Calculated properties

compound	symmetry	system	measured	method	average volume per atom [Å3/atom]
Cu6Zn	R-3m	+1.5% biaxial strain in the (0001) plane	-	PET-OMat-S (machine-learned potential)	12
magnesium peroxide	I4_1/amd	-	-	RPBE	13
ordered Ba0.5Ca0.5TiO3	P4/mmm	-1% [110] uniaxial strain	-	r2SCAN	12
10H-zinc sulfide	-	external pressure of 1.5 GPa	ZnS (10-layer polytype, P63mc) at ambient pressure: volume 19.76 Å³/atom (diffraction)	PBE	20
Ta3NbC4	Pm-3m	+1.6% biaxial strain in the (001) plane	-	SevenNet-l3i5 (machine-learned potential)	12
Pt3Ta	Pm-3m	-	Pt3Ta (Pmmn): volume 15.39 Å³/atom (diffraction)	r2SCAN	16
orthorhombic sodium hydroxide	-	initialized in the P21/m phase	NaOH (P21/m): volume 10.98 Å³/atom (diffraction)	r2SCAN	10
Li4Cd2SnGeS8	Pm	at 0.5 GPa	-	MACE-MPA-0 (machine-learned potential)	22